compound & symmetry & measured & functional & result \\
\hline
ErAu$_{2}$ & I4/mmm & a = 3.662, c = 8.92 Å (MoSi2 type) & BLYP & unit-cell parameter a 3.812 Å; unit-cell parameter c 9.130 Å \\
half-Heusler MnIrSn & - & a = 6.182 Å (diffraction) & r2SCAN & unit-cell parameter a 6.141 Å \\
Hf3Ge2 & P4/mbm & a = 7.06, c = 3.72 Å (U3Si2 type) & PBE & unit-cell parameter a 7.165 Å; unit-cell parameter c 3.705 Å \\
rock-salt PbSe & Fm-3m & a = 6.147 Å (300 K) & PBE+D3 & unit-cell parameter a 6.133 Å \\
Li$_{2}$In$_{2}$SiS$_{6}$ & Cc & a = 12.074, b = 7.022, c = 12.08 Å (single crystal, 296 K, single-crystal diffraction, on the paper's own axes) & PBE0 & unit-cell parameter a 12.172 Å; length of lattice vector b 7.095 Å; unit-cell parameter c 12.148 Å; unit-cell angle β 110.00 deg \\
claudetite (As2O3) & P21/c & a = 4.546, b = 13.001 Å (X-ray diffraction, on the paper's own axes) & optB86b-vdW & unit-cell parameter a 4.526 Å; length of lattice vector b 12.841 Å; unit-cell parameter c 6.749 Å; unit-cell angle β 127.15 deg \\
iron aluminate & Fd$\bar{3}$m & a = 8.1 Å (spinel, 298 K) & optB86b-vdW & unit-cell parameter a 8.167 Å \\
Cs$_{2}$AgF$_{4}$ & Cmce & - & revPBE & unit-cell parameter a 14.664 Å; length of lattice vector b 6.887 Å; unit-cell parameter c 6.887 Å \\